DFT results

GaLaSe2 (space group Cmcm) by r2SCAN => mean atomic volume 27.6 A^3/atom
In5Lu6LaO18 (space group Cm) by r²SCANh => computed band gap Eg 3.17 eV
BeCd3Te4 (space group P-43m) by a fit to the RPA's screening (on r²SCAN's bands) => range-separation parameter of the model dielectric function 1.14 Å⁻¹
Sn2BeMgP4 (space group I-4), substitutional copper on the beryllium site (Cu_Be) by r²SCAN, against HSE06's band edges => donor level below the CBM 1.83 eV, acceptor level above the VBM 0.57 eV, depth of the deepest CTL from the closest band edge 0.57 eV, defect luminescence band maximum 1.19 eV, classical energy barrier to non-radiative capture at the defect 3.23 eV
SrAlSiN3 (space group P21) by r2SCAN => bulk modulus 172 GPa
InSc3O6 (space group R3) by HSE06 => computed minimum direct energy gap 5.67 eV
Sr2O2F2 (space group C2/m) by r2SCAN => depth of the hole polaron level 2.75 eV, self-trapped hole (STH) binding energy 1.227 eV
Ga2Y3Li (space group P-3m1) by r2SCAN => magnetic moment 0.00 μB per atom
Al2W3GeSi3(20-1) surface (space group C2) by r2SCAN => specific surface energy 2.06 J/m^2
chalcopyrite cadmium germanium arsenide by HSE06+D3 => computed minimum direct energy gap 0.71 eV, computed Eg^SOC 0.65 eV, calculated density 5.74 g/cm3, E_hull (compound itself excluded from the hull) -11 meV/atom [measured: band gap 0.53 eV, band gap 0.53 eV, density 5.6 g/cm³ (crystalline state)]
InAsTe3 (space group Cm) by r2SCAN => formation energy from the elements -0.12 eV/atom
InPd6Mg (space group I4mm) by r2SCAN => modulus of rigidity (G) 46 GPa, Young's modulus E 124 GPa